Computed values

| Crystal | Space group | Case | measured | Theory | Calculated band gap Eg [eV] |
|---|---|---|---|---|---|
| alpha-ThSi2-type SrSi2 | - | - | SrSi2 (P4332): band gap = 0.04 eV (polycrystal, electrical transport) | PW91 | 0.00 |
| Ta | Im-3m | +1.5% biaxial strain in the (001) plane | unstrained Ta (Im-3m): band gap = 0 eV (a metal, no gap) | r2SCAN meta-GGA | 0.00 |
| MgZnTe2 | P-4m2 | -3% biaxial strain in the (001) plane | - | RPBE | 1.80 |
| Ba | #225 | - | Ba (bcc, Im-3m): band gap = 0 eV (a metal, no gap) | DFT (PBE) | 0.00 |
| Cd1 Mg1 S2 | #115 | +2% (001) biaxial strain | - | TPSS | 2.34 |
| Pt1 Sb1 Sc1 | #216 | lattice fixed to that of ScNiSb | - | r2SCAN meta-GGA | 0.89 |
| Ga1 Li1 O2 | #141 | lattice fixed to that of LiInO2 | unstrained Ga1 Li1 O2 (Pna21): band gap = 5.2 eV | HSE06@PBE | 3.42 |
| NaTl-type LiAl | - | [111] axis strained uniaxially by -1.5% | unstrained LiAl (NaTl type, Fd-3m): band gap = 0 eV (metallic, no gap) | PW91 | 0.00 |